Simulation summary

1. Cu$_{3}$Al$_{2}$GaS$_{6}$ [C2/m]: GGA-PBEsol (remark: doubtful) mean electron mass 0.35 electron masses
2. monoclinic As$_{2}$Te$_{3}$, +1% biaxial strain in the (001) plane: HSE06+D3 computed smallest direct gap 0.821 eV, energy relative to the unstrained cell 0.970 meV/atom, mean in-plane stress, positive in tension 0.554 GPa [experiment: unstrained As2Te3 (alpha, monoclinic, C2/m): band gap = 0.46 eV]